Compound & Space group & Case & measured & Theory & Remark & Result \\
\hline
MoAl3 & P4/mmm & - & - & r2SCAN+SOC & doubtful & density of states within about 0.2 eV of the Fermi level 0.490 states/eV per atom; mean Fermi velocity 5.572 10⁵ m/s \\
Ti3Cu4 & I4/mmm & ε_[001] = -0.5%, uniaxial & unstrained Ti3Cu4 (I4/mmm): volume 13.86 Å³/atom (diffraction) & PBEsol & - & volume 13.4 Å³/atom \\
In2Al2AsBi3 & P3m1 & - & - & r2SCAN & without LO-TO splitting & highest zone-center phonon 336 cm-1 \\
Sr2MgP2 & Cmc21 & - & - & PBEsol & - & electron effective mass 0.36 m_e \\
Mg3Zn3HfO8 & C2/m & - & - & r2SCAN & - & lowest optical phonon at the zone centre (negative if imaginary) 56.54 cm⁻¹; mean electronic relative permittivity 3.796; long-wavelength refractive index (mean over directions) 1.948 \\
W2IrPt & P4/mmm & - & - & vdW-DF-cx & - & density of states within about 0.2 eV of the Fermi level 0.578 states/eV per atom; mean Fermi velocity 4.796 10⁵ m/s; energy relative to the Pmm2 structure 46.61 meV/atom \\
SrSc2HfO6 & R-3 & - & - & r2SCAN & without LO-TO splitting & highest zone-center phonon 635 cm-1 \\
Ga3PAsSb & Cm & - & - & PET-OMat-S (machine-learned potential) & without LO-TO splitting & highest zone-center phonon 333 cm-1 \\
Pd5Zn & Cmmm & - & - & r2SCAN+SOC & - & calculated band gap 0.00 eV \\
ordered Mg0.5Zn0.5O & R3m & (10-10)-plane biaxial strain: +3.6%, cell clamped out of plane & - & MACE-MPA-0+D3(BJ) (machine-learned potential) & - & energy relative to the unstrained cell 26.14 meV/atom; mean in-plane stress, positive in tension 8.865 GPa \\
MnPd2In & Fm-3m & +1.5% biaxial strain in the (001) plane, other dimensions held & - & r2SCAN & - & magnetic moment 1.12 μB/atom \\
Ca2AgSn & Fm-3m & - & - & r2SCAN & - & density 4.804 g/cm³; mean distance to the nearest neighbour 3.253 Å; lattice constant a 7.513 Å; mean distance from the Sn site to its 8 nearest neighbours 3.253 Å \\